r2SCAN predicts that BVO4 (I4_1/amd) has an energy of formation of -2.3 eV per atom.

r²SCAN+D3(BJ) gives rock-salt SrO (Fm-3m) an energy of formation of -3.1 eV per atom. Experiment gives SrO (Fm-3m) a formation enthalpy of -592 kJ/mol (298 K, Kubaschewski thermochemical tables).

PET-OMAD-S (machine-learned potential) predicts that Rb3AsSe4 (I-43m) has an energy of formation of -0.8 eV per atom.

r2SCAN gives Zr2Co2Cu (Immm) an energy of formation of -0.2 eV per atom.

LDA gives PbMn3 (P6_3/mmc) (remark: doubtful: it includes the strain energy of another functional's geometry) an energy of formation of 0.9 eV per atom.

PET-OMAD-S (machine-learned potential) predicts that Zn3AuSr (I4mm) has an energy of formation of -0.4 eV per atom.

rVV10 gives Mg2Zn3SSe4 (Cm) (remark: doubtful: it includes the strain energy of another functional's geometry) an energy of formation of -1.0 eV per atom.

r²SCAN+SOC gives Ta3Ti3CN2 (P3m1) an energy of formation of -1.1 eV per atom.